{"compound": "Hf3ZrN4", "space_group": "Cmmm", "system": "+1% biaxial strain in the (001) plane", "method": "GGA-PBE", "longest N–neighbour distance in the first coordination sphere [angstrom]": 2.333, "relative change in the (001) interplanar spacing [%]": -0.684}
{"compound": "orthorhombic NbTa3Si4", "space_group": "Pmmm, orthorhombic", "system": "at 5 gigapascals", "method": "r²SCAN", "cell volume per atom [Å³/atom]": 15.3}
{"compound": "tetragonal Cs2Sr2Cl3Br3", "space_group": "P-4m2, tetragonal", "method": "GGA-PBE", "conduction-band effective mass [m_0]": 0.40}
{"compound": "Ga2AlAs2P", "space_group": "I-4m2", "method": "PBE+D3", "remark": "without LO-TO splitting", "highest phonon wavenumber at q = 0 (without LO–TO splitting) [cm^-1]": 387}
{"compound": "monoclinic MnNb2O7", "space_group": "Cm, monoclinic", "method": "r²SCAN", "largest atomic spin magnetic moment [Bohr magnetons]": 2.900}
{"compound": "cubic PbTiO3", "space_group": "Pm-3m, cubic", "system": "Pmmm initial structure", "measured": "PbTiO3 (P4mm): volume = 12.67 Å³/atom (158 K, diffraction)", "method": "GGA-PBE", "cell volume per atom [Å³/atom]": 12.5}
{"compound": "cubic Sr2NiWO6", "space_group": "Fm-3m, cubic", "system": "at 2 gigapascals", "measured": "Sr2NiWO6 (I4/m) at ambient pressure: volume = 12.22 Å³/atom (diffraction)", "method": "GGA-PBE", "cell volume per atom [Å³/atom]": 12.4}
{"compound": "Rb4FeGe2O7", "space_group": "P-1", "method": "PBE+U", "E_form [eV atom⁻¹]": -1.98}
{"compound": "tetragonal CoNiAl2", "space_group": "P4/mmm, tetragonal", "system": "(001) biaxial strain, ε = +3%", "method": "EAM (force field)", "cell volume per atom [Å³/atom]": 11.9}
{"compound": "tetragonal LaMn4Al8", "space_group": "I4/mmm, tetragonal", "system": "(001) biaxial strain, ε = -2.25%", "method": "MACE-MPA-0 (machine-learned potential)", "strain energy per atom [meV per atom]": 11.96, "avg. in-plane stress (+ = tension) [GPa]": -5.652}
{"compound": "orthorhombic GeSi3", "space_group": "Pmn2_1, orthorhombic", "system": "(001) biaxial strain, ε = +1.5%", "method": "Tersoff (force field)", "lowest zone-centre optic mode frequency (negative when imaginary) [cm^-1]": 133.9}
{"compound": "Mg6MnO8", "space_group": "Fm-3m", "measured": "a = 8.381 Å (ordered defect rock salt, cubic)", "method": "GGA-PBE", "ρ [g cm⁻³]": 3.610, "avg. NN distance r_NN [angstrom]": 2.029, "lattice parameter a [angstrom]": 8.457, "average of the 6 shortest interatomic distances from the Mg site [angstrom]": 2.120}
{"compound": "tetragonal AuBS2", "space_group": "I-42d, tetragonal", "system": "lattice fixed to that of AgBS2", "method": "RPBE", "theoretical lowest direct band-gap energy E_dir [eV]": 1.740}
{"compound": "orthorhombic WHfSi2O8", "space_group": "Imm2, orthorhombic", "method": "r²SCAN", "ρ [g cm⁻³]": 7.743, "avg. NN distance r_NN [angstrom]": 1.797, "lattice parameter a [angstrom]": 6.223, "cell parameter along the b axis [angstrom]": 6.243, "cell length c [angstrom]": 6.033, "average of the 6 shortest interatomic distances from the W site [angstrom]": 2.016}
{"compound": "ZrNbGe4", "space_group": "F222", "method": "PET-MAD-S 1.6 (machine-learned potential)", "shear modulus (VRH average) [GPa]": 90.12, "E_VRH [GPa]": 216.4, "Poisson's ratio ν_H in the Hill approximation": 0.201, "polycrystalline longitudinal elastic wave velocity v_l [km s⁻¹]": 5.597, "v_t (polycrystal) [km s⁻¹]": 3.426, "θ_D from elastic constants [K]": 437.0}
{"compound": "AlSb", "system": "2D sheet, in-plane uniaxial ε = +1.5%, ⊥ shortest lattice translation", "method": "GGA-PBEsol", "theoretical band gap [eV]": 0.00}
{"compound": "rhombohedral Cd4MnSe5", "space_group": "R3m, rhombohedral", "system": "at 2 gigapascals", "method": "GGA-PBEsol", "magnetic moment [μ_B/atom]": 0.50}
{"compound": "C", "system": "sheet, +1% uniaxial strain in its plane, at right angles to a shortest lattice vector, other dimensions held", "method": "AIREBO (force field)", "lowest zone-centre optic mode frequency (negative when imaginary) [cm^-1]": 514.0}
{"compound": "2H delafossite CuGaO2", "system": "(0001) biaxial strain, ε = +3%", "measured": "unstrained CuGaO2 (phase not stated): optical gap = 3.6 eV (direct absorption edge, at F and L points)", "method": "mBJ", "theoretical band gap [eV]": 0.98}
{"compound": "trigonal CdHgTe2", "space_group": "P3m1, trigonal", "system": "ε_[11-20] = -3%, uniaxial", "method": "r²SCAN", "lattice parameter a [angstrom]": 4.655, "cell length c [angstrom]": 7.649, "ρ [g cm⁻³]": 6.726, "avg. NN distance r_NN [angstrom]": 2.829, "minimum distance from Hg to its nearest neighbors [angstrom]": 2.833, "longest Hg–neighbour distance in the first coordination sphere [angstrom]": 2.846}
{"compound": "TiMo2S3Se3", "space_group": "P3m1", "method": "LDA", "remark": "doubtful: it includes the strain energy of another functional's geometry", "E_form [eV atom⁻¹]": -0.99}
{"compound": "Cd2AsBr", "space_group": "P3m1", "method": "GGA-PBE", "cell volume per atom [Å³/atom]": 33.1}
{"compound": "Ga2ScInN4", "space_group": "R3m", "method": "GGA-PBE", "theoretical band gap [eV]": 1.02}
{"compound": "hexagonal BN", "space_group": "P-6m2, hexagonal", "method": "PET-MAD-S 1.6 (machine-learned potential)", "remark": "doubtful: it includes the strain energy of another functional's geometry", "energy relative to the P63/mmc phase [meV per atom]": 2582}
{"compound": "monoclinic W2SSe3", "space_group": "C2/m, monoclinic", "system": "shear strain of +1.5% between the [010] and [100] directions", "method": "GFN1-xTB (tight binding)", "theoretical lowest direct band-gap energy E_dir [eV]": 1.674}
{"compound": "hexagonal Sc2GaAlO6", "space_group": "P-6m2, hexagonal", "system": "ε_[0001] = +0.8%, uniaxial", "method": "GGA-PBEsol", "conduction-band effective mass [m_0]": 0.54}
{"compound": "tetragonal InGaO3", "space_group": "I4/mcm, tetragonal", "system": "at 7.5 gigapascals", "method": "GGA-PBEsol", "ΔV/V [%]": -4.200}
{"compound": "SnGe3C4", "space_group": "R-3m", "method": "PET-OMAD-S (machine-learned potential)", "total energy with respect to the Pm-ordered phase [meV per atom]": 23.73}
{"compound": "GaS", "system": "2D sheet", "method": "GGA-PBE", "electron affinity [eV]": 3.80}
{"compound": "spinel Co2TiO4", "space_group": "Fd-3m, cubic", "method": "r²SCAN", "magnetic moment [μ_B/atom]": 0.86}
{"compound": "Cd2AlIn3O8", "space_group": "R-3m", "system": "+2.4% biaxial strain in the (0001) plane", "method": "GGA-PBE", "conduction-band effective mass [m_0]": 0.16}
{"compound": "SnGeO4", "space_group": "Pnc2", "system": "-1.5% biaxial strain in the (001) plane", "method": "rigid-ion Morse (force field)", "strain energy per atom [meV per atom]": 7.070, "avg. in-plane stress (+ = tension) [GPa]": -7.177}